{"formula": "Zr2VCr2N5", "sg": "R3m", "xc": "DFT (PBEsol)", "magnetic moment per atom [μB per atom]": 0.43}
{"formula": "CsLaCdS₃", "sg": "Cmcm", "xc": "DFT (PBEsol)", "average electron effective mass [m_e]": 0.32}
{"formula": "MnAu₃", "sg": "Pm-3m", "xc": "SevenNet-l3i5 (machine-learned potential)", "remark": "not the ground state", "longitudinal sound velocity vl (polycrystalline) [km/s]": 3.163, "S-wave velocity of the polycrystalline material [km/s]": 1.184, "ΘD (elastic) [K]": 156.1}
{"formula": "36H-silicon carbide", "case": "under uniaxial strain of +3% in the [0001] direction", "xc": "HSE06 hybrid DFT", "lattice constant a [Å]": 3.066, "c-axis lattice parameter [Å]": 93.18, "mass density [g cm⁻³]": 3.159, "mean nearest-neighbour distance [Å]": 1.889, "minimum first-shell distance around Si [Å]": 1.888, "distance from Si to its farthest first-shell neighbor [Å]": 1.935, "expt.": "unstrained SiC (4H, P63mc): density 3.21 g/cm³; unstrained SiC (P3m1): a = 3.078, c = 90.65 Å (diffraction)"}
{"formula": "Pd₂TeSeO₆", "sg": "Cm", "xc": "HSE06 hybrid DFT", "average electron effective mass [m_e]": 0.81}
{"formula": "Ag2MgC2O6", "sg": "R-3", "xc": "rSCAN", "average electron effective mass [m_e]": 0.59}
{"formula": "MnSe", "sg": "P63/mmc", "case": "spins up-down-up-down", "xc": "HSE06 hybrid DFT", "magnetic moment per atom [μB per atom]": 0.00}
{"formula": "C₇H₆ClNO₂", "sg": "P-1", "case": "P = 6 GPa", "xc": "rVV10", "remark": "doubtful", "average electron effective mass [m_e]": 4.34}
{"formula": "UPt₂Si₂", "sg": "P4/nmm", "xc": "HSE06 hybrid DFT", "remark": "doubtful: it includes the strain energy of another functional's geometry", "ΔEf [eV atom⁻¹]": -1.17}
{"formula": "Ti₂Ta₂N₃", "sg": "I4/mmm", "case": "using the Ti₂W₂N₃ cell parameters", "xc": "SOGGA", "electronic density of states near the Fermi level (within about 0.2 eV) [states/eV per atom]": 0.461}
{"formula": "Y₄Sb₃S", "sg": "Pmm2", "xc": "r2SCAN+rVV10", "electronic density of states near the Fermi level (within about 0.2 eV) [states/eV per atom]": 0.338}
{"formula": "krypton", "sg": "Im-3m", "xc": "r2SCAN+D3(BJ)-ATM+SOC", "energy relative to hcp [meV per atom]": 5.98}
{"formula": "Ca₂PbCl₆", "sg": "P-31m", "case": "P-31m ordering, 67% unlike pairs", "xc": "r2SCAN+D3(BJ)", "computed bandgap energy [eV]": 4.45}
{"formula": "Sr3Ga2O6", "sg": "R-3c", "xc": "DFT (PBEsol)", "bulk modulus B [GPa]": 73}
{"formula": "Hf3Ta2WN6", "sg": "P3m1", "case": "-1.5% uniaxial strain along [11-20]", "xc": "DFT (PBEsol)", "R(589 nm) [%]": 41.07, "index of refraction at 589 nm": 3.091, "k (589 nm)": 2.060, "index of refraction at 193 nm": 2.649, "k (193 nm)": 1.714}
{"formula": "RbPbRhF₆", "sg": "F-43m", "case": "using the RbBaRhF₆ cell parameters", "xc": "MN15-L", "computed bandgap energy [eV]": 2.45}